| compound | symmetry | theory | average volume per atom [Å³ per atom] | experiment |
|---|---|---|---|---|
| LuAlTa2O8 | P2 | MACE-MPA-0 (machine-learned potential) | 11.6 | - |
| PdTe2 | P-3m1 | GGA-PBE | 26.0 | volume 23.90 Å³/atom (113 K, diffraction) |